Calculated properties

delafossite copper indium oxide was studied in DFT-PBEsol, where its B0 equals 135 GPa.

Zr2N2S (space group P-3m1) (biaxial ε∥ = +3%, (0001) plane) was studied in DFT-PBEsol, where its B0 equals 140 GPa.

rock-salt tin telluride (space group Fm-3m) was studied in PET-OMAD-S (machine-learned potential), where its B0 equals 44 GPa. Experiment gives it a bulk modulus of 37.8 GPa (isotropic average of measured elastic constants).

Within PET-OMAD-S (machine-learned potential), rock-salt zirconium carbide is found to have a B0 of 230 GPa. Experiment gives ZrC (Fm-3m) a bulk modulus of 223.1 GPa.

Mo3Ag (space group Pm-3m) was studied in PET-OMat-S (machine-learned potential), where its B0 equals 204 GPa.

InAlNSb (space group P3m1) was studied in PET-OMAD-S (machine-learned potential), where its B0 equals 68 GPa.

Within DFT-PBEsol, O3-NaRhO2 (space group R-3m) is found to have a B0 of 130 GPa.

Within DFT-PBEsol, ordered Hg0.5Zn0.5Te (space group P3m1) is found to have a B0 of 45 GPa.